Task: estimate the DFT-PBEsol result for Sc5Ni [C2/m] (at 8 GPa).
Answer: volume 18.7 Å³ per atom

Measurements on TaN (P6/mmm) find a volume of 11.28 Å³/atom (diffraction).
Q: What does DFT (r2SCAN) give for δ-tantalum mononitride?
A: The volume is 10.6 Å³ per atom.

Q: What does DFT (r2SCAN) give for tetragonal Y₂SeO₆ [I4̄2m, tetragonal] (constrained to the Y₂SO₆ lattice)?
A: The mean electron mass is 0.74 electron masses.

Q: What does MVS give for C10H24Cu2N4O8 [P-1] (remark: not the ground state; doubtful)?
A: The mean electron mass is 3.42 electron masses.